Simulation summary

Calculations on BaPtGe (space group P2$_1$3) (under biaxial strain of -3% in the (001) plane) with DFT-PBEsol yield a density of states within about 0.4 eV of the Fermi level of 0.292 states/eV per atom, an energy relative to the unstrained cell of 12.04 meV/atom and a mean in-plane stress, positive in tension of -2.450 GPa.
With SevenNet-l3i5 (machine-learned potential), we obtain for Fe$_2$CoPd$_8$ (space group C2/m) an energy of formation of -0.03 eV/atom.
Calculations on Pd$_3$Co$_4$Ni (space group Pm) with DFT-PBEsol (remark: doubtful) yield a density of states within about 0.2 eV of the Fermi level of 1.043 states/eV per atom.
Calculations on PbFBr (space group Cmcm) (starting from the Cmcm structure) with rVV10 yield a bulk modulus of 23 GPa.
With PET-OMat-S (machine-learned potential), we obtain for ordered Si$_4$Sn$_{0.5}$Ge$_{2.5}$C (space group Fmm2) (strained +0.75% in shear between [100] and [010]) an energy relative to the unstrained cell of 0.175 meV/atom and a shear stress of 0.335 GPa.
Calculations on Nb$_2$WSi$_3$C$_6$ (space group P3m1) with PET-OMAD-S (machine-learned potential) yield a bulk modulus of 208 GPa.
With GAM, we obtain for SnNi$_3$S$_4$ (space group P$\bar{4}$3m) an energy of formation of 0.11 eV/atom.
With DFT (r2SCAN), we obtain for MgSn2Bi2 (space group Cmc21) (remark: doubtful: it includes the strain energy of another functional's geometry) an energy of formation of 0.03 eV/atom.
Calculations on Sc4CSeS2 (space group P-1) with SOGGA yield a density of states within about 0.4 eV of the Fermi level of 0.332 states/eV per atom.
Calculations on V2MoSe8 (space group Cmm2) with PET-OMAD-S (machine-learned potential) yield a lowest optical phonon at the zone centre (negative if imaginary) of -71.94 cm⁻¹.
Calculations on B2 VRu (under uniaxial strain of -1.2% in the [111] direction) with mBEEF yield a volume of 13.2 Å³/atom. As measured, unstrained VRu (Pm-3m) has a volume of 13.50 Å³/atom (diffraction).
With vdW-DF-cx, we obtain for AgBiTe$_2$ (space group R$\bar{3}$m) (starting from the R$\bar{3}$m structure) an energy of formation of -0.10 eV/atom.